{"formula": "Sn2PbSSe2", "sg": "P-3m1", "xc": "PET-OMat-S (machine-learned potential)", "elastic tensor component C44 [GPa]": 39.33, "VRH Poisson's ratio": 0.294, "longitudinal wave speed cL in a polycrystal [km s⁻¹]": 3.543, "shear sound speed (polycrystalline) [km s⁻¹]": 1.913, "θD from the mean sound velocity [K]": 210.6}
{"formula": "Cu2SO4", "sg": "Fddd", "case": "sheet, 3 layers", "xc": "r2SCAN+D4", "cleaving energy [J m⁻²]": 0.6}
{"formula": "Si5Ge4Sn", "sg": "Imm2", "case": "neutral Ge vacancy (next to 2 Ge and 2 Si), 50-atom cell, from the pure elements", "xc": "DFT-r2SCAN", "formation energy [eV]": 3.4}
{"formula": "hexagonal-diamond Ge", "sg": "P63/mmc", "case": "(11-20) surface, 6.0 Å film, hydrogen-capped", "xc": "HSEsol", "valence band maximum below the vacuum level [eV]": 5.4}
{"formula": "SnCs2I6 (1 1 1)", "sg": "Fm-3m", "case": "7.0-Å-thick slab", "xc": "PET-MAD-S 1.6 (machine-learned potential)", "specific surface energy [J m⁻²]": 0.1}
{"formula": "Si3Ge2C3 (1 1 0)", "sg": "Fmm2", "case": "11.9-Å-thick slab", "xc": "DFT-PBEsol", "mean nearest-neighbour (NN) spacing [Å]": 1.960, "z_max − z_min of the slab's atomic positions [Å]": 11.74, "smallest interatomic separation [Å]": 1.809}
{"formula": "TiHfSrBaO6", "sg": "I-4", "xc": "DFT-PBEsol", "conduction-band effective mass [m_0]": 0.66}
{"formula": "ZrHf2S3Se3", "case": "neutral sulfur monovacancy (VS) (next to 1 Hf and 2 Zr) in a sheet, supercell size: 27 atoms", "xc": "DFT-PBE", "thickness t measured between outermost atomic centres [Å]": 3.367, "average outward displacement of the defect's nearest neighbors [Å]": 0.340, "largest displacement magnitude among host-lattice atoms [Å]": 0.345}
{"formula": "SnSrP", "sg": "P4/nmm", "xc": "DFT-r2SCAN", "electronic DOS in a window of about ±0.2 eV centered on the Fermi energy [states/eV per atom]": 0.255}
{"formula": "FeB-type ThSi", "case": "substitutional scandium impurity at the thorium site (ScTh), 1 out of 16", "xc": "DFT-r2SCAN", "a-axis length [Å]": 7.949, "b-axis length [Å]": 4.107, "c [Å]": 5.895, "⟨d⟩ from the doped site to its 7 NNs [Å]": 3.019, "volumetric strain based on volume per atom [%]": -1.379}
{"formula": "Mo2Nb (1 0 0)", "sg": "Fmmm", "case": "4.8-Å-thick slab", "xc": "DFT-PBEsol", "electronic DOS in a window of about ±0.2 eV centered on the Fermi energy [states/eV per atom]": 1.452}
{"formula": "PbSnO2", "sg": "Imma", "case": "Al substituting for Sn, 12.5% Al", "xc": "rev-vdW-DF2", "a-axis length [Å]": 5.511, "b-axis length [Å]": 5.580, "c [Å]": 9.760, "⟨d⟩ from the doped site to its 4 NNs [Å]": 1.838, "volumetric strain based on volume per atom [%]": -2.604}
{"formula": "GaInN2 (0 1 0)", "sg": "Cm", "case": "8.4-Å-thick slab", "xc": "PBE0@PBE", "calculated direct gap Eg,dir [eV]": 2.414, "measured": "In0.5Ga0.5N (alloy, wurtzite, P63mc): band gap 1.75 eV (film, 295 K, optical absorption)"}
{"formula": "NbSe2", "sg": "P6_3/mmc", "case": "2D sheet, 4L", "xc": "optB88-vdW", "calculated energy gap [eV]": 0.0, "measured": "bulk NbSe2 (P63/mmc): band gap 0 eV (a metal, no gap)"}
{"formula": "Cd3S2Se (11-20)", "sg": "P3m1", "case": "6.4-Å-thick slab", "xc": "DFT-PBE", "mean nearest-neighbour (NN) spacing [Å]": 2.526, "z_max − z_min of the slab's atomic positions [Å]": 4.757, "smallest interatomic separation [Å]": 2.479}
{"formula": "W2SSe2Te", "sg": "Cm", "xc": "r2SCAN+D3(BJ)", "conduction-band effective mass [m_0]": 0.51}
{"formula": "Mo3Se2S4", "case": "neutral selenium monovacancy (VSe) in a sheet, vs. pure elements, 36 atoms/cell", "xc": "DFT-PBE", "formation energy [eV]": 2.4}
{"formula": "SiGe", "sg": "P-3m1", "case": "substitutional arsenic impurity at the germanium site (AsGe) (site 2 of 3), 1 out of 24", "xc": "r2SCAN+rVV10", "remark": "doubtful: the moment doesn't fit the electron count, so bands are partly filled on this k-mesh", "calculated energy gap between occupied and unoccupied states [eV]": 0.000}
{"formula": "Al4Cu2NiPt", "sg": "Pmm2", "xc": "DFT-PBE", "calculated energy gap [eV]": 0.0}
{"formula": "MoTiGe2Si2 (1 0 0)", "sg": "C2", "case": "8.4-Å-thick slab", "xc": "DFT-PBE", "mean nearest-neighbour (NN) spacing [Å]": 2.561, "z_max − z_min of the slab's atomic positions [Å]": 7.051, "smallest interatomic separation [Å]": 2.538}
{"formula": "CoNiGe2Si2", "sg": "R3m", "case": "(11-20) surface, 5.8 Å film", "xc": "DFT-PBE", "electron work function [eV]": 4.7}
{"formula": "InGaPAs", "sg": "R3m", "case": "(11-20) surface, 4.1 Å film", "xc": "HSE06@PBE", "electron affinity χ [eV]": 3.3}
{"formula": "NbTa2Si6", "sg": "C222", "xc": "PET-OMAD-S (machine-learned potential)", "heat of formation [eV per atom]": -0.6}
{"formula": "ZnTe (1 1 0)", "sg": "F-43m", "case": "4.4-Å-thick slab", "xc": "PBE+D3", "valence band maximum below the vacuum level [eV]": 5.4, "measured": "ionisation energy 5.76 eV ((110) face)"}
{"formula": "CuAg (1 1 0)", "sg": "P4/nmm", "case": "4.0-Å-thick slab", "xc": "DFT-r2SCAN", "remark": "doubtful: the k-mesh, or the interpolation on it, may be too coarse", "electron work function [eV]": 4.6}
{"formula": "AlNiCoRu (1 1 0)", "sg": "F-43m", "case": "6.1-Å-thick slab", "xc": "DFT-r2SCAN", "remark": "doubtful", "electron work function [eV]": 4.8}
{"formula": "zinc-blende AlP (1 1 0)", "sg": "F-43m", "case": "5.8-Å-thick slab", "xc": "DFT-r2SCAN", "specific surface energy [J m⁻²]": 1.1}
{"formula": "ilmenite-type NbLiO3", "sg": "R-3", "xc": "DFT-r2SCAN", "remark": "doubtful", "conduction-band effective mass [m_0]": 2.61}
{"formula": "Cd2Mg3O5", "sg": "Immm", "xc": "HSE06@PBE", "calculated direct gap Eg,dir [eV]": 3.427}
{"formula": "BaSrTi2O6", "sg": "R3m", "case": "Sb substituting for Ti (site 1 of 2), 1 in 6", "xc": "DFT-PBEsol", "remark": "doubtful", "total spin moment ms of the cell [μ_B]": 0.198, "largest single-site spin moment (m_max) [μ_B]": 0.060}
{"formula": "Sb3GaSe4Te2", "sg": "Cm", "xc": "r2SCAN+D4", "cell volume per atom [A^3/atom]": 28}
{"formula": "ScInN2", "sg": "P4/mmm", "case": "C substituting for N (next to 2 In and 4 Sc), 1 in 16", "xc": "DFT-PBEsol", "a-axis length [Å]": 3.228, "c [Å]": 4.579, "⟨d⟩ from the doped site to its 6 NNs [Å]": 2.283, "volumetric strain based on volume per atom [%]": 0.506}